Computed values

Task: estimate the GGA-PBEsol result for trigonal AuCuSn2(10-10) surface (P-3m1, #164) (t_film = 11.0 Å).
Answer: work function 4.41 eV

Task: estimate the GGA-PBE result for the (11-20) surface of Pb3CdS4 (R-3m) (4.2 Å film).
Answer: average nearest-neighbor distance ⟨dNN⟩ 2.661 Å, vertical distance between the film's topmost and bottommost nuclei 2.186 Å and minimum interatomic distance 2.602 Å

Task: estimate the GGA-PBE result for 2H-aluminum nitride.
Answer: volume per atom 10.7 Å³ per atom
Measurements on it find a volume of 10.43 Å³/atom (diffraction).

Task: estimate the PBE+D3(BJ) result for a freestanding sheet of monoclinic W2MoS6 (Cm, #8) (2-layer-thick film).
Answer: cleavage energy 0.56 J m⁻²

Task: estimate the rev-vdW-DF2 result for rock-salt lead telluride(001) surface (t_film = 12.9 Å) (remark: doubtful: it includes the strain energy of another functional's geometry).
Answer: surface energy per unit area 0.31 J m⁻²

Task: estimate the GGA-PBE result for the (110) surface of Ta2O5 (Cmmm) (11.1 Å film).
Answer: E_vac − E_CBM 4.07 eV
Experimentally, Ta2O5 (phase not stated) has an electron affinity of 3.3 eV.

Task: estimate the PET-OMat-S (machine-learned potential) result for tetragonal Mg4Cd2P2I5Cl (I4/mmm, #139).
Answer: bulk modulus B 42 GPa

Q: What does GGA-PBEsol give for monoclinic Pt6STe5(010) surface (Cm, #8) (t_film = 17.5 Å)?
A: The density of states within about 0.2 eV of the Fermi energy is 0.439 states/eV per atom.